## MgO in Fm-3m, +1.6% biaxial strain in the (111) plane
rigid-ion Morse (force field) results
volume per atom: 9.7 Å³ per atom
experiment: unstrained MgO (Fm-3m): volume 9.34 Å³/atom (296 K, diffraction)

## Zr2CN in R-3m
PBE results
volume per atom: 12.6 Å³ per atom

## BaPbZr2O6 in P4/mmm, +1.6% uniaxial strain along [001]
PET-OMAD-S (machine-learned potential) results
volume per atom: 14.5 Å³ per atom

## zinc aluminate spinel in No. 227, biaxial ε_∥ = -3%, (001) plane
PBE results
volume per atom: 9.5 Å³ per atom
experiment: unstrained ZnAl2O4 (Fd-3m): volume 9.44 Å³/atom (diffraction)

## ScInN2 in No. 166, biaxial ε_∥ = +2%, (10-10) plane
PBEsol results
volume per atom: 12.2 Å³ per atom

## rock-salt silver chloride in No. 225, -0.75% uniaxial strain parallel to [110]
GFN1-xTB (tight binding) results
volume per atom: 21.7 Å³ per atom
experiment: unstrained AgCl (Fm-3m): volume 21.33 Å³/atom (diffraction)

## In2Ga2AlSb5 in Imm2, +1.5% biaxial strain in the (001) plane
PBE results
volume per atom: 33.0 Å³ per atom

## TiMo3CN3 in No. 156, biaxial ε_∥ = +1.6%, (0001) plane
PBEsol results
volume per atom: 10.1 Å³ per atom

## SnSiSe4 in No. 5
LDA results
volume per atom: 28.8 Å³ per atom

## Zr2N2O in I4/mmm
PBEsol results
volume per atom: 17.6 Å³ per atom

## Pb2Ga2Te5 in No. 8
PBE results
volume per atom: 35.7 Å³ per atom

## WMo3N4 in C2/m, -1.2% biaxial strain in the (100) plane
r2SCAN results
volume per atom: 9.9 Å³ per atom

## InGa5As3Sb3 in No. 8
SCAN results
volume per atom: 26.5 Å³ per atom

## Pt3Pd4NiSi8 in Pm
LDA results
volume per atom: 14.2 Å³ per atom

## Zr3Ni3C in No. 227
PBE results
volume per atom: 14.7 Å³ per atom

## orthorhombic ZnGeN2 in Pna21
PET-OMat-S (machine-learned potential) results
volume per atom: 11.7 Å³ per atom
experiment: volume 11.40 Å³/atom (diffraction)